Computed values

Q: What does r²SCAN give for Al7P6Sb in Cm, monoclinic (+0.75% uniaxial deformation along [010])?
A: The calculated minimum vertical band gap is 0.925 eV.

Task: estimate the HSE06 result for B4 MgS (B4-type starting model).
Answer: calculated minimum vertical band gap 4.543 eV and structural energy difference relative to the P63mc form -8.42 meV/atom

Q: What does PBE0 give for CdPbSSe in R3m, rhombohedral?
A: The calculated minimum vertical band gap is 2.648 eV.

Task: estimate the HSE06 result for BaAgSeF in P4/nmm, tetragonal.
Answer: calculated minimum vertical band gap 2.417 eV and harmonic average of the effective mass of holes over crystal directions 0.658 mₑ

Q: What does TASK give for Ag3NbS3Te in R3m, rhombohedral (in the Ag3VS3Te lattice)?
A: The calculated minimum vertical band gap is 2.211 eV.

Task: estimate the GW (G₀W₀@r²SCAN) result for InPS in C2/m, monoclinic.
Answer: calculated minimum vertical band gap 2.069 eV

Task: estimate the LDA result for MoW2Se4Te2 in P3m1, trigonal.
Answer: calculated minimum vertical band gap 0.914 eV

Task: estimate the GLLB-SC result for Mg2Zn2TeS3 in Cm, monoclinic.
Answer: calculated minimum vertical band gap 2.731 eV

Task: estimate the HSE06+D3 result for LiH3N3C3Se3Cl in R3m, rhombohedral (at 8 gigapascals).
Answer: calculated minimum vertical band gap 1.973 eV

Task: estimate the HSE06 result for K2O in Pnma.
Answer: calculated minimum vertical band gap 3.685 eV

Q: What does sX-LDA give for KTlBa2Br6 in R3?
A: The calculated minimum vertical band gap is 4.742 eV and the median ħω of optical transitions is 8.275 eV.

Task: estimate the HSE06 result for ordered InP0.5As0.5 in Pm, monoclinic.
Answer: calculated minimum vertical band gap 0.900 eV

Q: What does rVV10 give for C5H5Br2N in Pca21, orthorhombic?
A: The calculated minimum vertical band gap is 2.321 eV.

Task: estimate the SOGGA11-X result for InGa2Al3P6 in P3m1, trigonal.
Answer: calculated minimum vertical band gap 3.833 eV

Task: estimate the r²SCAN result for Nb2Co2GaBi in I-42d, tetragonal.
Answer: calculated minimum vertical band gap 1.101 eV

Task: estimate the HSE12 result for Cu4Ge2TeSSe4 in Cm, monoclinic ((010) in-plane biaxial strain of -2%).
Answer: calculated minimum vertical band gap 1.315 eV

Measurements on CuGaS2 (I-42d) find a band gap of 2.53 eV (with an exciton binding energy of 29 meV added, extrapolated to 0 K, by photoluminescence, on a single crystal).
Q: What does B1WC give for chalcopyrite CuGaS2 in I-42d (-2.4% biaxial strain in the (110) plane)?
A: The calculated minimum vertical band gap is 2.147 eV.

Task: estimate the GLLB-SC result for AlSeCl in Pmmn, orthorhombic (at 1.5 gigapascals).
Answer: calculated minimum vertical band gap 2.693 eV

Q: What does HSE06 give for In5AlN6 in P3m1, trigonal?
A: The calculated minimum vertical band gap is 0.867 eV.

Task: estimate the SCAN result for Na3TaO4 in I-42m.
Answer: calculated minimum vertical band gap 4.439 eV

Experiment gives Sr2SnO4 (Cmce) an optical gap of 4.6 eV (roughly, at an unstated temperature, by optical absorption).
Q: What does mTASK give for Ruddlesden-Popper Sr2SnO4 in I4/mmm, tetragonal?
A: The calculated minimum vertical band gap is 5.161 eV.

Q: What does r²SCAN give for Ag2HfWO6 in R3, rhombohedral?
A: The calculated minimum vertical band gap is 2.447 eV.

Q: What does r²SCAN give for SrNa2SiTe4 in I222 (on the lattice of SrAg2SiTe4)?
A: The calculated minimum vertical band gap is 1.191 eV.

When YTaN2O (alloy, Pnma) is measured, the band gap is 2.1 eV (diffuse reflectance).
Task: estimate the DD-r²SCANH result for YTaN2O in C2/m, monoclinic.
Answer: calculated minimum vertical band gap 1.640 eV